According to HSE06+D3(BJ), HfNbSe4 (space group P2/m) has a calculated band gap of 0.00 eV.

According to HSE06, Au (gold) (uniaxial strain ε = +0.75% along [111]) has a calculated band gap of 0.00 eV. In experiments on unstrained Au (Fm-3m), the band gap is 0 eV (a metal, no gap).

At the HSE06 level, intermetallic TiIrRhCu (space group F-43m) shows a calculated band gap of 0.00 eV.

According to HSE06, ordered Ga0.5Al0.5N (space group R-3m) (external pressure of 9 GPa) has a calculated band gap of 3.69 eV.

At the mBEEF level, TiTaN (space group P4/nmm) shows a calculated band gap of 0.00 eV.

At the PBEsol level, In3Al3Sb2As4 (space group P3m1) (remark: doubtful: the gap is so narrow that the bands may be crossed or inverted) shows a calculated band gap of 0.10 eV.

According to HSE06, M'-type yttrium tantalate has a calculated band gap of 5.76 eV. When YTaO4 (P2/c) is measured, the band gap is 5.1 eV (powder, absorption edge and luminescence excitation).

According to HSEsol, LaCo2Ge2 (lanthanum cobalt germanide) (space group I4/mmm) has a calculated band gap of 0.00 eV.